DFT results

1. Y2SiO5 (space group P21/c): r2SCAN volume per atom 12.5 Å^3/atom; vs experimental value: Y2SiO5 (C2/c): volume = 13.83 Å³/atom (diffraction)
2. Ra(NO3)2 (space group P-1, #2): r²SCAN+rVV10 shear modulus G 8 GPa, Young's modulus of elasticity 21 GPa
3. HgZn3Si21P3 (space group P-3m1, #164): r²SCAN+rVV10 formation enthalpy -0.05 eV per atom
4. Sc7Ga(AsO4)8 (space group Fmm2, #42), spin polarisation off: r2SCAN crystal density 4.54 g/cm^3, cohesive energy E_c 5.36 eV per atom
5. Zr8Hg5C6 (space group P2/m, #10): r2SCAN formation enthalpy -0.71 eV per atom
6. ThCo5 (space group P6/mmm, #191), (21-31) facet: r2SCAN surface energy 1.91 J/m²
7. ZnGaSbTe (space group Pmn21): HSE06 computed smallest direct band-gap energy E_g,dir 1.49 eV
8. NbIn4 (space group Im-3m): r2SCAN (remark: the magnetic order is undecided) maximum local magnetic moment 0.37 Bohr magnetons, magnetisation μ_0M 0.00 T, spin polarization ratio at the Fermi energy (absolute value) 0.00 %, energy advantage of parallel spin alignment over the best alternative arrangement -1 meV per magnetic atom